First-principles data

At the HSE06@PBE level, SnGeO4 [Cmmm] shows a calculated band gap of 2.80 eV.
Measurements on Ni3Sn4 (C2/m) find a = 12.214, b = 4.06, c = 5.219 Å (diffraction, on the paper's own axes) and a density of 8.65 g/cm³ (298 K). According to DFT (PBEsol), monoclinic Ni3Sn4 [C2/m] has a lattice constant a of 12.12 Å, a lattice constant b of 4.034 Å, a lattice constant c of 5.188 Å, a density of 8.839 g/cm³, a mean distance to the nearest neighbour of 2.571 Å and a β of the conventional cell of 105.4 °.
At the HSE06 hybrid DFT level, orthorhombic Cu3NbSe2S2 [Cmm2] shows a calculated band gap of 2.37 eV.
According to DFT (PBE), the (11-20) surface of trigonal CoNiCu [P3m1] (6.2 Å film) has a density of states within about 0.2 eV of the Fermi level of 1.048 states/eV per atom, a spin polarisation near the Fermi level of -69.91 % and a largest spin moment on one atom of 2.006 μB.
At the DFT (PBE) level, orthorhombic Au4Ag [Immm] shows a lattice constant a of 2.911 Å, a lattice constant b of 4.176 Å, a lattice constant c of 14.70 Å, a density of 16.64 g/cm³, a mean distance to the nearest neighbour of 2.911 Å and a shortest distance between two atoms of 2.911 Å.
At the DFT (PBEsol) level, the (001) surface of orthorhombic CsI3 [Pnma] (10.1 Å film) shows an ionization energy of 5.92 eV.
According to DFT (PBE), the (11-20) surface of rhombohedral ordered Si0.25Ge0.75 [R3m] (4.0 Å film, hydrogen-capped) has an ionization energy of 4.99 eV.
According to HSE06@PBE, a neutral O vacancy (next to 1 Ge, 1 Si and 1 Sn) in SnGeSi2O8 [Cmmm] (24-atom cell) has a calculated widest gap near the Fermi level of 3.296 eV and a calculated gap between filled and empty levels of 3.296 eV.
When SnO (P4/nmm) is measured, the electron affinity is 3.8 eV (printed film about 4 nm thick, UPS). At the PBE+D3 level, an ultrathin sheet of orthorhombic SnO [Pmn2_1] (3 layers) shows an electron affinity of 3.16 eV.
At the DFT (PBEsol) level, neutral interstitial Li in cubic AlSb [F-43m] (32-atom cell, Sb-rich) shows a formation energy of 0.27 eV.
At the HSE06@PBE level, orthorhombic SnSiGe2O8 [Imm2] shows a calculated band gap of 3.62 eV.
At the DFT (PBEsol) level, the (010) surface of orthorhombic Fe3Co [Cmmm] (6.0 Å film) shows a magnetic moment of 2.43 μB per atom.
According to DFT (PBEsol), the (110) surface of orthorhombic ordered Hf0.5Ti0.5Si2 [F222] (6.3 Å film) has an ionization energy of 4.08 eV.
At the GFN1-xTB (tight binding) level, cubic B4P3N [Pm-3m] shows a density of states within about 0.4 eV of the Fermi level of 0.348 states/eV per atom, a shear modulus (Hill average) of 130.5 GPa, a Young's modulus (Hill average) of 323.8 GPa and a highest zone-centre vibration of the computed cell of 468.1 cm⁻¹.
At the GLLB-SC level, an ultrathin sheet of BiSb3Se2Te4 (remark: doubtful) shows a hole mass (harmonic mean over directions) of 0.769 m_e.
In the lab, the (111) surface of Cu2O (Pn-3m) shows an ionisation energy of 5.54 eV (cuprite, simple cubic, (111) face, 300 K, photoemission with 6 eV laser light). At the PBEsol+U level, the (111) surface of Cu2O [Pn-3m] (7.3 Å film) shows an ionization energy of 5.20 eV.